Formula & Space group & System & experiment & Theory & Remark & Result \\
\hline
NbAs2 & C2/m & +0.5% biaxial strain in the (001) plane & - & r2SCANh+SOC & doubtful & computed smallest direct gap 0.399 eV \\
VMnFeSn & No. 216 & - & - & HISS & doubtful & computed smallest direct gap 2.134 eV \\
Ti$_2$IrAl$_3$ & No. 166 & - & - & PBEsol & - & elastic stiffness c33 324.9 GPa; elastic stiffness c44 110.8 GPa; Hill-averaged Poisson ratio 0.233; longitudinal wave velocity of the polycrystalline aggregate 6.605 km s⁻¹; transverse sound velocity v$_t$ of the polycrystalline aggregate 3.897 km s⁻¹; θ$_D$ from the mean sound velocity 518.8 K \\
RbCl2F & P4/mmm & - & - & LDA & without LO-TO splitting & highest-frequency Γ mode without LO–TO splitting 452 cm⁻¹ \\
MgAg$_2$SiSe$_4$ & No. 121 & [001] axis strained uniaxially by +1.5% & - & HSE06 & - & lowest Γ-point phonon frequency excluding acoustic modes (imaginary reported as negative) 43.75 cm⁻¹ \\
Bi2Te3-type In$_2$Te$_3$ & - & - & In2Te3 (α, F-43m): band gap 1.1 eV (298 K) & HSE06+D3(BJ) & - & computed E$_{gap}$ 0.0 eV \\
zircon-type GdAsO$_4$ & - & - & highest zone-centre phonon 887 cm⁻¹ (polarised Raman) & SevenNet-l3i5 (machine-learned potential) & without LO-TO splitting & highest-frequency Γ mode without LO–TO splitting 829 cm⁻¹ \\
Sc2SnGeO7 & Cm & - & - & r2SCAN & - & volume 13 Å^3/atom \\
SrZnB$_2$O$_5$ & No. 5 & - & - & evGW@r2SCAN & - & computed smallest direct gap 7.850 eV \\
SrLaPTe & No. 160 & - & - & SevenNet-l3i5 (machine-learned potential) & - & volume 32 Å^3/atom \\
ordered Rb$_2$Te$_{0.5}$Se$_{0.5}$ & No. 123 & - & - & PBEsol & - & lowest Γ-point phonon frequency excluding acoustic modes (imaginary reported as negative) 47.96 cm⁻¹ \\
Zr2InC & R3m & on the lattice of Nb2InC & - & AM05 & - & density of states within about 0.2 eV of the Fermi energy 0.374 states/eV per atom; ⟨v$_F$⟩ 4.262 10⁵ m/s \\
Ti4GaSiN2 & P-6m2 & - & - & r2SCAN & - & formation enthalpy -1.3 eV/atom \\
CsRbLa2O4 & P-6m2 & +1.5% biaxial strain in the (0001) plane & - & r2SCAN+D3(BJ) & - & computed smallest direct gap 3.621 eV \\
SrMg$_2$Cu & No. 160 & - & - & r2SCAN & - & computed E$_{gap}$ 0.0 eV \\
TiAg5 & P4/mmm & on the lattice of HfAg5 & - & r2SCAN & - & density of states within about 0.2 eV of the Fermi energy 0.463 states/eV per atom; spin polarisation near the Fermi level 18.23 %; largest local spin magnetic moment μ$_{spin}$ 1.126 Bohr magnetons \\
WCo$_3$Al$_2$ & No. 123 & -1.5% isotropic strain within the (001) plane & - & AM05 & - & density of states within about 0.2 eV of the Fermi energy 0.472 states/eV per atom; elastic strain energy 6.495 meV/atom; average in-plane stress (σ$_{xx}$ + σ$_{yy}$)/2 (tensile > 0) -5.977 GPa \\
TiAl3-type TaPd$_3$ & - & [100] axis strained uniaxially by +2.4% & unstrained TaPd3 (I4/mmm): volume 15.01 Å³/atom (diffraction) & r2SCAN+SOC & - & volume 15 Å^3/atom \\
RuGe & No. 221 & - & - & r2SCAN & - & volume 14 Å^3/atom \\
LaAg$_3$In$_2$ & No. 65 & - & - & HSE06 & - & lowest Γ-point phonon frequency excluding acoustic modes (imaginary reported as negative) 27.49 cm⁻¹ \\
Al$_6$P$_3$AsSb$_2$ & No. 156 & [0001] axis strained uniaxially by -0.5% & - & PBEsol & - & lowest Γ-point phonon frequency excluding acoustic modes (imaginary reported as negative) 34.98 cm⁻¹; average lattice thermal conductivity at room temperature 15.77 W m⁻¹ K⁻¹; lattice thermal conductivity κ$_⊥$ (normal to c) at room temperature 20.68 W m⁻¹ K⁻¹; direction-averaged lattice contribution to the thermal conductivity at room temperature with every element isotopically pure 15.83 W m⁻¹ K⁻¹ \\
Mo$_2$RuNi & No. 47 & - & - & PBEsol & - & density of states within about 0.2 eV of the Fermi energy 0.932 states/eV per atom; ⟨v$_F$⟩ 3.574 10⁵ m/s; Hill shear modulus 111.2 GPa; Young's modulus (Voigt–Reuss–Hill average) 294.9 GPa; Drude plasma energy ħω_p averaged over directions 6.161 eV; ⟨ρλ⟩ (orientational average) 7.141 10⁻¹⁶ Ω m² \\
In$_7$P$_3$AsSb$_3$ & No. 160 & - & - & PET-MAD-S 1.6+D3(BJ) (machine-learned potential) & - & Hill shear modulus 24.19 GPa; Young's modulus (Voigt–Reuss–Hill average) 63.21 GPa; elastic stiffness c11 90.00 GPa; elastic stiffness c12 37.87 GPa; elastic stiffness c13 32.96 GPa; elastic stiffness c33 103.0 GPa \\
Sn3ZnSe4 & Amm2 & - & - & PET-OMat-S (machine-learned potential) & without LO-TO splitting & highest-frequency Γ mode without LO–TO splitting 174 cm⁻¹ \\